DFT-PBEsol gives Na3LiH4 (Pm-3m) a volume of 12.5 Å³/atom.
SCAN+rVV10 predicts that the hafnium gallium carbide Hf2GaC (R-3m) has a volume of 15.7 Å³/atom.
vdW-DF3-opt1 predicts that Cd2Pb2STe3 (P3m1) has a volume of 36.8 Å³/atom.
DFT (LDA) gives GaAl5SbAs5 (P3m1) a volume of 23.6 Å³/atom.
PET-OMat-S (machine-learned potential) gives the barium cadmium antimonide Ba3Cd2Sb4 (C2/m) a volume of 36.1 Å³/atom. Experiment gives it a volume of 34.31 Å³/atom (120 K, diffraction).
DFT-PBEsol predicts that Hg3SeSnTe3 (R3m) has a volume of 26.8 Å³/atom.
HISS+SOC predicts that intermetallic MoAl4 (I4/m) has a volume of 14.9 Å³/atom.
DFT-HSE06 gives CdHg4SeTe4 (R3m) (biaxially strained by +3% in the (11-20) plane) a volume of 35.4 Å³/atom.
DFT-PBEsol predicts that ZrGe (Cmcm) has a volume of 18.3 Å³/atom.
DFT-HSE06 gives intermetallic ScZrIn (P6_3/mmc) a volume of 22.6 Å³/atom.
mBEEF predicts that wurtzite BeS (P6_3mc) (under 4 GPa) has a volume of 13.8 Å³/atom.
CHGNet 0.3.0 (machine-learned potential) predicts that cubic perovskite Br3CaCs (-0.5% uniaxial strain parallel to [001]) has a volume of 38.5 Å³/atom.